Ta3VO10 (Pm), at 10 GPa by revPBE+D3(BJ)-ATM -> volume 12.9 Å³ per atom
ZnMg₂O₃ (P3̄m1, no. 164) by rigid-ion Morse (force field) -> volume 9.4 Å³ per atom
ZrGeTe4 (Cmc21) by r2SCAN -> volume 31.4 Å³ per atom [measured: volume = 29.04 Å³/atom (150 K, diffraction)]
Mg (Im3̄m, no. 229) by EAM (force field) -> volume 23.2 Å³ per atom [measured: Mg (P63/mmc): volume = 23.79 Å³/atom (diffraction)]
NbCrCSi (R3m, no. 160) by PBEsol -> volume 12.2 Å³ per atom
Ag₂BC₂ (I4/mmm, no. 139) by PBEsol -> volume 12.2 Å³ per atom
Ta₂N (I4₁/amd, no. 141) by PET-MAD-S 1.6 (machine-learned potential) -> volume 13.4 Å³ per atom
ε-FeSi (P2₁3, no. 198), -3% [001] uniaxial strain by PBEsol -> volume 10.5 Å³ per atom
ordered AlAs₀.₅Sb₀.₅ (R3m, no. 160) by PBEsol -> volume 26.0 Å³ per atom
SnZrSrBaO₆ (F4̄3m, no. 216), (001) in-plane biaxial strain of +0.8% by rigid-ion Morse (force field) -> volume 14.3 Å³ per atom
TiWSi4 (Amm2), +2% uniaxial strain along [100] by PBEsol -> volume 13.9 Å³ per atom
MnC₂O₆ (P2₁/c, no. 14), (001) in-plane biaxial strain of -1.2% by PBE+D3(BJ) -> volume 13.8 Å³ per atom [measured: unstrained MnC2O6 (C2/c): volume = 14.68 Å³/atom (diffraction)]
ScGaMgO₄ (Imma, no. 74) by PBEsol -> volume 11.2 Å³ per atom
AlBiTiScO₆ (R3, no. 146), (0001) in-plane biaxial strain of +1.6% by PBEsol -> volume 11.5 Å³ per atom
SnTiPbSrO₆ (Pmmm, no. 47) by MACE-MPA-0 (machine-learned potential) -> volume 13.1 Å³ per atom
bcc Ru by r2SCAN -> volume 14.0 Å³ per atom [measured: Ru (P63/mmc): volume = 13.57 Å³/atom (diffraction)]
V₂SrAs₂ (P3̄m1, no. 164) by PBEsol -> volume 20.3 Å³ per atom
gray As (R-3m) by SevenNet-l3i5+D3(BJ) (machine-learned potential) -> volume 21.3 Å³ per atom [measured: volume = 21.33 Å³/atom (78 K, diffraction)]
Be₂LiSiGe (P4/nmm, no. 129) by MACE-MPA-0 (machine-learned potential) -> volume 14.3 Å³ per atom
GaTi₆BSb (P6̄, no. 174), at 12 gigapascals by PBE -> volume 14.9 Å³ per atom
ordered In₁.₅Ga₀.₅O₃ (R3, no. 146), (0001) in-plane biaxial strain of +2% by LDA -> volume 11.7 Å³ per atom
Zr₃Se₂S₄ (P1̄, no. 2), (001) in-plane biaxial strain of +0.5% by PBE+D3(BJ) -> volume 22.8 Å³ per atom
TaTiGe₂Si₂ (C2, no. 5) by PBEsol -> volume 14.9 Å³ per atom
Cd3Mg3S5Te (P3m1) by PET-OMat-S (machine-learned potential) -> volume 26.1 Å³ per atom